{"formula": "Cu2MgSiSe2S2", "sg": "C2", "xc": "r²SCAN", "K_0 [GPa]": 74}
{"formula": "alpha-Sr3(PO4)2", "sg": "R-3m", "xc": "r²SCAN", "K_0 [GPa]": 96, "measured": "bulk modulus 89.5 GPa (powder, room-temperature synchrotron XRD in multianvil press to 20 GPa)"}